DFT results

delafossite ScCuO₂ (R3̄m, rhombohedral), +3% biaxial strain parallel to (112̄0) by HSE -> theoretical direct band gap 3.736 eV, ΔE vs. the undeformed cell 22.44 meV atom⁻¹, average in-plane stress (σ_xx + σ_yy)/2 (tensile > 0) 9.302 GPa [measured: unstrained ScCuO2 (3-layer polytype, R-3m): optical gap = 3.88 eV (powder, UV-vis absorption spectra)]
CeCoNiSb2 (P4/nmm) by GGA-PBEsol -> mean atomic volume 18.6 Å^3/atom